vdW-DF-cx run on LiScRhSb (space group F-43m, #216), Ni-on-Rh substitution, 1-in-8 replacement finished: calculated largest gap near E_F = 0.802 eV, calculated E_gap (HOMO-LUMO) = 0.000 eV
DD-RSH-CAM run on MgCd2Zn3S6 (space group P3m1, #156), Se-on-S substitution (site 3 of 6), 1-in-24 replacement finished: calculated largest gap near E_F = 2.953 eV, calculated E_gap (HOMO-LUMO) = 2.953 eV
HSE06 run on β-TaNO, Lu-on-Ta substitution, Lu doping level: 6.25% finished: calculated largest gap near E_F = 1.566 eV, calculated E_gap (HOMO-LUMO) = 0.911 eV, net spin magnetization integrated over the cell = 2 μB, maximum local spin moment = 0.586 μB; vs experiment: undoped TaNO (P21/c): band gap = 2.25 eV (powder, optical)
HSE06 run on Mg2Zn5O7 (space group R-3m, #166), Al-on-Zn substitution (site 2 of 3), Al doping level: 20% finished: calculated largest gap near E_F = 0.313 eV, calculated E_gap (HOMO-LUMO) = 0.000 eV
DD-r²SCANH run on ordered Sc0.625In0.375N (space group R3m, #160) finished: calculated largest gap near E_F = 1.894 eV, calculated E_gap (HOMO-LUMO) = 1.894 eV
HSE06 run on Cd2Zn3Se5 (space group Cm), Li substituting for Zn (site 1 of 2), 1 in 9 finished: calculated largest gap near E_F = 1.986 eV, calculated E_gap (HOMO-LUMO) = 0.000 eV
r²SCAN+D3(BJ)-ATM run on YAgTe2O8 (space group I-4), V substituting for Te (site 1 of 2), 1 in 8 finished: calculated largest gap near E_F = 1.254 eV, calculated E_gap (HOMO-LUMO) = 0.000 eV
PBEsol run on CaWO4 (space group I41/a), Sn substituting for Ca, 25% Sn finished: calculated largest gap near E_F = 2.704 eV, calculated E_gap (HOMO-LUMO) = 2.704 eV
DD-RSH-CAM run on TiGeO4 (space group P21212, #18), neutral Ti on the Ge site, supercell size: 24 atoms finished: calculated largest gap near E_F = 5.023 eV, calculated E_gap (HOMO-LUMO) = 5.023 eV
HSE06 run on stannite-type Cu2ZnSiTe4, As-on-Si substitution, 1-in-4 replacement finished: calculated largest gap near E_F = 0.244 eV, calculated E_gap (HOMO-LUMO) = 0.000 eV; vs experiment: undoped Cu2ZnSiTe4 (tetragonal, I-42m): band gap = 1.47 eV
MS0 run on wurtz-kesterite copper zinc silicon sulfide, Ag-on-Zn substitution, 1-in-4 replacement finished: calculated largest gap near E_F = 2.162 eV, calculated E_gap (HOMO-LUMO) = 0.000 eV; vs experiment: undoped Cu2ZnSiS4 (wurtz-stannite, Pmn21): band gap = 2.97 eV (300 K, indirect)
PBEsol run on Mg2TiSiN4 (space group Pmn21, #31), As-on-N substitution (site 1 of 3), 1-in-16 replacement finished: calculated largest gap near E_F = 1.310 eV, calculated E_gap (HOMO-LUMO) = 1.310 eV